Compound  Space group  System  expt.  Functional  Remark  Result
Br₄KNa₃  Pm3̄m, No. 221  -  -  PET-OMAD-S (machine-learned potential)  -  K_0 20 GPa
Ba₂MgS₆W  Fm3̄m, No. 225  -  -  TPSS  doubtful: it includes the strain energy of another functional's geometry  ΔH_f -1.30 eV/atom
Cu₂NbTi  Pmmm, No. 47  -  -  r2SCAN meta-GGA  -  DOS near E_F (about ±0.2 eV) 0.897 states/eV per atom; mean carrier speed at the Fermi energy 3.915 10⁵ m/s; Hill shear modulus 45.39 GPa; Young's modulus (Voigt–Reuss–Hill average) 124.0 GPa; Drude ħω_p (rms average over x, y and z) 5.970 eV; ρ × λ (directional average) 6.992 10⁻¹⁶ Ω m²
Hf2NbCN2  P3m1  on the lattice of Hf2ZrCN2  -  DFT-LDA  -  DOS near E_F (about ±0.2 eV) 0.307 states/eV per atom
Al₂As₃In  P3m1, No. 156  -  -  DFT-LDA  -  average electron effective mass 0.07 m₀
CuY  Pm3̄m, No. 221  -  C11 116 GPa, C12 48.4 GPa (300 K, experiment quoted from Morris et al. 2004)  DFT (PBEsol)  -  DOS near E_F (about ±0.2 eV) 0.578 states/eV per atom; mean carrier speed at the Fermi energy 5.885 10⁵ m/s; Hill shear modulus 38.46 GPa; Young's modulus (Voigt–Reuss–Hill average) 99.51 GPa; elastic stiffness c11 127.1 GPa; elastic stiffness c12 57.08 GPa
wurtzite CdSe  P6₃mc, No. 186  -  volume 28.05 Å³/atom (diffraction)  DFT (PBE)  -  V/N 29.9 Å³ per atom
InN₄Sc₂Y  Cmmm, No. 65  -  -  PET-OMAD-S+D3(BJ) (machine-learned potential)  -  lowest optical-branch frequency at the BZ center (negative for an imaginary mode) 135.6 1/cm
Al₅Ti₂W  P4/mmm, No. 123  -  -  DFT (PBE)  doubtful: it includes the strain energy of another functional's geometry  ΔH_f -0.27 eV/atom
Ba  Im3̄m, No. 229  -  volume 62.50 Å³/atom (5 K, diffraction)  PET-MAD-S 1.6 (machine-learned potential)  -  V/N 63.0 Å³ per atom
AlIrTiW  F4̄3m, No. 216  -  -  PET-MAD-S 1.6 (machine-learned potential)  without LO-TO splitting  highest phonon wavenumber at q = 0 (without LO–TO splitting) 304 1/cm
AlH₃  R3̄c, No. 167  ε_biax = +0.75% in the (0001) plane  unstrained AlH3 (Pnnm): volume 9.52 Å³/atom (293 K, diffraction)  PET-OMat-S (machine-learned potential)  -  V/N 8.8 Å³ per atom